Calculated properties

[r2SCAN] Zr6CN (space group P-31c): B_0 = 132 GPa
[r2SCAN] MgPtSn (space group F-43m): magnetic moment = 0.00 μB per atom
[r2SCAN] FeNiGe (space group F-43m): magnetic moment = 1.31 μB per atom
[r2SCAN+U+rVV10] Co2TaAsO6 (space group R-3): layer exfoliation energy = 18.9 meV/Å²
[r2SCAN] MoBAs (space group Pmma): E_form = -0.19 eV per atom
[r2SCAN] CoReN2 (space group P-6m2): volumetric mass density = 10.57 g/cm³, energy relative to competing phases = 9 meV/atom, crystal binding energy relative to isolated atoms = 5.49 eV per atom, total density of states (TDOS) at E_F = 0.31 per eV per atom
[r2SCAN+rVV10] KAgTe (space group P63/mmc): magnetic moment = 0.00 μB per atom
[HISS] ordered Cd0.8Zn0.2O (space group R3m): computed bandgap energy E_g from HISS = 1.84 eV, offset of the lowest direct gap above the band gap calculated with HISS = 0.00 eV; vs measured: Cd0.8Zn0.2O (alloy, Fm-3m): optical gap 2.52 eV (film, Optical gap)
[a learned potential, on a structure that the potential relaxed and DFT didn't] Cu4Mg4NiO9 (space group C2/m): MLIP-relaxed volume (no DFT relaxation) = 9.44 Å³ per atom, formation energy from a machine-learning potential on its own relaxed structure without DFT relaxation = -1.839 eV per atom, machine-learned force field energy above the hull of competing phases (MLFF-optimised geometry, not optimised by DFT) = 31 meV/atom
[r2SCAN+D3] CuHg3 (space group P63/mcm): B_0 = 46 GPa
[r2SCAN] Na3La(O2)3 (space group P213): magnetic moment = 0.00 μB per atom
[r2SCAN+rVV10] triclinic BiTaO4: volumetric mass density = 9.36 g/cm³, energy relative to competing phases = 5 meV/atom, crystal binding energy relative to isolated atoms = 6.15 eV per atom; vs measured: BiTaO4 (phase not stated): density 9.149 g/cm³ (from XRD lattice parameters)
[r2SCAN+U] Mg10Ni5Sc4O21 (space group C2/m): V/N = 10.0 Å³ per atom
[r2SCAN] CsCu2VTe4 (space group Ama2): V/N = 32.2 Å³ per atom
[r2SCANh] MgCd2ZnO4 (space group Imma): E_form = -1.71 eV per atom
[r2SCAN+U] PdTi16V7O40 (space group P-1) (remark: the magnetic order is undecided): largest site-resolved magnetic moment = 2.04 μ_B, magnetization = 0.00 T, energy by which FM order is favored over the best competing order = -11 meV per magnetic atom